DFT results

ordered Li2CdSi0.5Ge0.5O4 [#6] by MACE-MPA-0 (machine-learned potential) => V/N 12.0 Å3/atom
InSbSeTe2 [#160] by PBE+D3(BJ) => V/N 29.2 Å3/atom
Pt2Si [I4/mmm] by rev-vdW-DF2 => V/N 15.7 Å3/atom [experiment: volume 15.49 Å³/atom (diffraction)]
ordered Hf0.5Zr0.5GeO4 [#82] by GGA-PBE => V/N 10.7 Å3/atom
InAl2GaAs3Sb [Cm] by r²SCAN => V/N 25.7 Å3/atom
ordered Al0.75Ga0.25P0.5As0.5 [#42] by LDA => V/N 21.1 Å3/atom
hcp zirconium by GGA-PBEsol => V/N 22.6 Å3/atom [experiment: volume 23.28 Å³/atom (diffraction)]
LuAlO3 [Imma] by GGA-PBEsol => V/N 9.9 Å3/atom